* GaInAsSb [#160]: MACE-MPA-0 (machine-learned potential) volume per atom 29.7 A^3/atom
* diamond cubic silicon: r²SCAN+rVV10 volume per atom 20.0 A^3/atom [experimental value: volume = 20.02 Å³/atom (diffraction)]
* CuAl2-type NiTa2 [#140]: DFT (PBEsol) volume per atom 15.2 A^3/atom [experimental value: volume = 15.55 Å³/atom (diffraction)]
* SnCs2GeCl6 [#6]: DFT (PBEsol) volume per atom 33.8 A^3/atom
* Zn8Se7Te [R3m], -1.5% uniaxial strain along [0001]: PET-OMat-S (machine-learned potential) volume per atom 24.2 A^3/atom
* ordered W0.5Mo0.5O3 [#51], +1% biaxial strain in the (100) plane: PET-OMat-S (machine-learned potential) volume per atom 14.6 A^3/atom
* HgF2 [Fm-3m], at 5 GPa: SevenNet-l3i5+D3(BJ) (machine-learned potential) volume per atom 14.0 A^3/atom [experimental value: HgF2 (Fm-3m) at ambient pressure: volume = 14.17 Å³/atom (diffraction)]
* wurtzite ZnSe [P63mc]: PET-OMAD-S (machine-learned potential) volume per atom 22.4 A^3/atom [experimental value: volume = 22.39 Å³/atom (diffraction)]
* Mg6SeTe5 [Cmmm], +1.6% biaxial strain in the (001) plane: DFT-LDA volume per atom 25.6 A^3/atom
* NbSnGe2 [#115]: MACE-MPA-0 (machine-learned potential) volume per atom 27.7 A^3/atom
* In3PAsSb [Imm2]: r2SCAN meta-GGA volume per atom 29.6 A^3/atom
* AlScMgO4 [#39], at 6 GPa: DFT (PBE) volume per atom 10.9 A^3/atom
* Sn3Ni3Sb [#8]: vdW-DF-C09 volume per atom 17.9 A^3/atom
* Hf3P2Se2S [#38]: PET-OMat-S (machine-learned potential) volume per atom 20.5 A^3/atom
* Zn5CdMg2O8 [#160], -0.75% biaxial strain in the (0001) plane: DFT (PBE) volume per atom 12.7 A^3/atom
* delta3-molybdenum mononitride, +2% uniaxial strain along [0001]: PET-OMat-S (machine-learned potential) volume per atom 10.2 A^3/atom [experimental value: unstrained MoN (P63mc): volume = 10.01 Å³/atom (diffraction)]
* CuPt-ordered InAs0.5Sb0.5, -0.75% biaxial strain in the (10-10) plane: DFT (PBEsol) volume per atom 31.1 A^3/atom
* Hf2SrBaO6 [#225]: MACE-MPA-0 (machine-learned potential) volume per atom 14.5 A^3/atom
* GeSi3 [Fmm2]: GFN1-xTB (tight binding) volume per atom 23.7 A^3/atom
* InGaS2 [P-6m2]: PET-OMat-S+D3(BJ) (machine-learned potential) volume per atom 23.7 A^3/atom
* Bi3As3Te4Se2 [P3m1]: PBE+D3(BJ) volume per atom 27.8 A^3/atom
* ordered AlAs0.75Sb0.25 [#25]: PET-MAD-S 1.6 (machine-learned potential) volume per atom 24.5 A^3/atom
* niobium digermanide [#70]: DFT (PBE) volume per atom 16.5 A^3/atom
* scandium aluminate [#12], +1.5% biaxial strain in the (001) plane: rigid-ion Morse (force field) volume per atom 10.6 A^3/atom [experimental value: unstrained ScAlO3 (Pnma): volume = 9.30 Å³/atom (293 K, diffraction)]